Computed values

clausthalite (PbSe), (001) slab, 12.4 Å film
functional: WC
CBM depth below vacuum: 3.50 eV
lab value: PbSe (Fm-3m): electron affinity = 4.2 eV

FeVN2 [No. 115], Mn replacing vanadium (Mn_V), 1 in 8
functional: PBEsol
substitution energy E_sub: 0.99 eV

rock-salt RbCl [Fm-3m], (001) surface, 13.1 Å film
functional: PBEsol
CBM depth below vacuum: 1.25 eV
lab value: RbCl (Fm-3m): electron affinity = 0.5 eV (film, photoelectric yield with synchrotron radiation)

CaF2 [Fm-3m], Cl substituting for F, 1 in 16
functional: PBEsol
remark: doubtful: it includes the strain energy of another functional's geometry
substitution energy E_sub: 3.49 eV

Ta3NbO10 [Cm], S substituting for O (site 7 of 8), 1 in 20
functional: PBE0@PBE
calculated widest gap in the density of states around E_F: 4.287 eV
calculated E_LUMO − E_HOMO: 4.287 eV

face-centered cubic Ag
functional: TPSS
DOS within ~0.4 eV of E_F: 0.266 states/eV per atom

AlGaNP [No. 156], neutral vacancy on the P sublattice (VP), 36-atom cell
functional: PBE
remark: doubtful
M_tot per cell: 0.000 μB
largest local spin magnetic moment μ_spin: 0.000 μB

Zn2TeSe [No. 115]
functional: HSE06
calculated VBM–CBM gap: 1.86 eV
lab value: ZnSe0.5Te0.5 (alloy, F-43m): band gap = 2.12 eV